Computed values

1. Ta3Hf2MnSb2 (space group Pm): SevenNet-l3i5 (machine-learned potential) heat of formation -0.13 eV/atom
2. In4Au (space group Ccce, No. 68): PBEsol (remark: doubtful: it includes the strain energy of another functional's geometry) heat of formation -0.10 eV/atom
3. SiGe (space group Pm, No. 6): PET-MAD-S 1.6 (machine-learned potential) heat of formation 0.01 eV/atom
4. Mo4SSeTe6 (space group Pm), sheet, 1 layer: r2SCAN (remark: doubtful: it includes the strain energy of another functional's geometry) heat of formation -0.35 eV/atom
5. CsAgO (space group I4/mmm): PBEsol heat of formation -0.79 eV/atom
6. HgZnCd6Se8 (space group P1, No. 1): PW91 (remark: doubtful: it includes the strain energy of another functional's geometry) heat of formation -0.59 eV/atom
7. ZrTi2GeO8 (space group Pm): PBEsol heat of formation -2.81 eV/atom
8. β-gallium monosulfide (space group P63/mmc, No. 194): r²SCAN+D4 (remark: doubtful: it includes the strain energy of another functional's geometry) heat of formation -0.82 eV/atom [observed: formation enthalpy -209.2 kJ/mol, or -1.0841 eV/atom (298 K)]
9. Sn4KP3O12 (space group R3c, No. 161): revPBE+D3(BJ) (remark: doubtful: it includes the strain energy of another functional's geometry) heat of formation -1.83 eV/atom
10. lead zirconate titanate 50/50 (Pb2ZrTiO6) (space group Amm2, No. 38): PBE heat of formation -2.39 eV/atom
11. Hf2Se3S (space group Cm, No. 8): PET-OMat-S+D3(BJ) (machine-learned potential) heat of formation -1.43 eV/atom
12. NbTaN2 (space group Imm2, No. 44): r2SCAN (remark: doubtful: it includes the strain energy of another functional's geometry) heat of formation -1.32 eV/atom
13. L10 FeNi: LDA (remark: doubtful: it includes the strain energy of another functional's geometry) heat of formation -0.01 eV/atom
14. Ge4SSe3 (space group Pm, No. 6): rVV10 heat of formation -0.30 eV/atom
15. GaIn3Se3S (space group Cm, No. 8), 2D form, number of layers: 1: r²SCAN+D4 (remark: doubtful: it includes the strain energy of another functional's geometry) heat of formation -0.63 eV/atom
16. CsPbCl3 (space group Pnma): PBE (remark: doubtful: it includes the strain energy of another functional's geometry) heat of formation -1.57 eV/atom
17. Ga6Se3TeS2, 2D form: PBE+D4 (remark: doubtful: it includes the strain energy of another functional's geometry) heat of formation -0.49 eV/atom
18. SnZn2SiN4 (space group Pc, No. 7): PBE+D3 (remark: doubtful: it includes the strain energy of another functional's geometry) heat of formation -0.40 eV/atom
19. TiK4O4 (space group P-1, No. 2): WC (remark: doubtful: it includes the strain energy of another functional's geometry) heat of formation -2.12 eV/atom
20. lanthanum yttriate (LaYO3) (space group C2/m, No. 12): r2SCAN heat of formation -3.74 eV/atom
21. InAl2ScO6 (space group R3, No. 146): PBEsol heat of formation -2.82 eV/atom
22. Pd2LaGe2 (space group I4/mmm, No. 139): PET-MAD-S 1.6 (machine-learned potential) heat of formation -0.90 eV/atom
23. SnSi3Ge4 (space group P-43m, No. 215): PBE heat of formation 0.07 eV/atom
24. Zn5MgO6 (space group C2, No. 5): revPBE+D3(BJ) (remark: doubtful: it includes the strain energy of another functional's geometry) heat of formation -1.55 eV/atom
25. SnCaSr (space group Pnma, No. 62): PET-OMat-S (machine-learned potential) heat of formation -0.68 eV/atom
26. TaScLu2O7 (space group Ama2, No. 40): PBE (remark: doubtful: it includes the strain energy of another functional's geometry) heat of formation -3.30 eV/atom
27. Zn2SSe (space group P63mc, No. 186): LDA (remark: doubtful: it includes the strain energy of another functional's geometry) heat of formation -0.76 eV/atom
28. Ge2TeSe (space group Pmc21, No. 26), 2D form, number of layers: 1: MACE-MPA-0 (machine-learned potential) (remark: doubtful: it includes the strain energy of another functional's geometry) heat of formation -0.11 eV/atom
29. c-boron nitride: PET-MAD-S 1.6 (machine-learned potential) heat of formation -1.36 eV/atom [observed: formation enthalpy -266.9 kJ/mol, or -1.383 eV/atom (powder, 298.15 K, fluorine bomb calorimetry)]
30. Zn6TeS2Se3 (space group C2, No. 5): PBEsol heat of formation -0.65 eV/atom
31. KCsS3 (space group Cmc21, No. 36): SevenNet-l3i5 (machine-learned potential) heat of formation -0.83 eV/atom
32. TiHfN (space group Cmmm, No. 65): SevenNet-l3i5 (machine-learned potential) heat of formation -1.30 eV/atom